DFT results

ordered In1.5Ga0.5O3 (Cmc21) by r²SCAN => calculated least direct gap 1.31 eV
Sr3Zr2Nb2O12 (R-3m) by r²SCAN => calculated least direct gap 2.68 eV
BaCeO3 (Imma) by r²SCAN => calculated least direct gap 2.50 eV [lab value: BaCeO3 (Pnma): optical gap = 3.1 eV (powder, onset of absorption edge, air-annealed, optical transmission)]
Y4CuO7 (C2/m) by r²SCAN => calculated least direct gap 1.34 eV
BaTa2O3(PO4)2 (R-3m) by r²SCAN => calculated least direct gap 3.29 eV, calculated band gap with spin-orbit coupling 3.19 eV
Ba3MnUS6 (R-3c) by r²SCAN+rVV10 => calculated least direct gap 0.75 eV, calculated band gap with spin-orbit coupling 0.51 eV
KBaFeO3 (Cmce) by r²SCAN+U => calculated least direct gap 3.34 eV
Cu2S (P43212) by r²SCAN => calculated least direct gap 1.11 eV [lab value: Cu2S (γ (chalcocite), P21/c): smallest direct gap = 1.83 eV (film, 300 K, transmission and reflection)]
Li2CoSnS4 (Pc) by r²SCAN => calculated least direct gap 1.68 eV, calculated band gap with spin-orbit coupling 1.52 eV [lab value: band gap = 2.42 eV (monoclinic)]
LaNiIrO6 (P312) by r²SCAN+U => calculated least direct gap 0.64 eV, calculated band gap with spin-orbit coupling 0.52 eV
Rb2MnBr4 (I4/mmm) by r²SCAN+U+rVV10 => calculated least direct gap 4.23 eV
hexagonal SmH3 (P-3c1) by r²SCAN (remark: 4f levels left out) => calculated least direct gap 0.14 eV
CaGa2S4 (Cccm) by r²SCAN => calculated least direct gap 3.17 eV [lab value: CaGa2S4 (orthorhombic, Fddd): band gap = 4.2 eV]
KZn(BH4)3 (R3) by r²SCAN => calculated least direct gap 6.65 eV
Ba3CoRu2O9 (Cmcm) by r²SCAN+U => calculated least direct gap 1.26 eV
monoclinic Cu2SiS3 (Cc) by r²SCAN => calculated least direct gap 1.61 eV [lab value: band gap = 2.56 eV (powder)]
La2(CN2)NCl (Cmmm) by r²SCAN => calculated least direct gap 2.72 eV
RbSmMgS3 (P21/m) by r²SCAN+rVV10 (remark: 4f levels left out) => calculated least direct gap 3.05 eV
RhSbP (P21/c) by r²SCAN => calculated least direct gap 0.57 eV, calculated band gap with spin-orbit coupling 0.50 eV
C6H8N2NiO4S (Cmcm) by r²SCAN+rVV10 => calculated least direct gap 2.44 eV
NaHoGeO4 (Pnma) by r²SCAN (remark: 4f levels left out) => calculated least direct gap 4.52 eV
ordered AgBSe1.5S0.5 (C2) by r²SCAN => calculated least direct gap 2.07 eV
Ba2Mg2B2TeO10 (Cmce) by r²SCAN => calculated least direct gap 4.07 eV, calculated band gap with spin-orbit coupling 4.01 eV
Li2VF6 (P42/mnm) by r²SCAN+U => calculated least direct gap 1.51 eV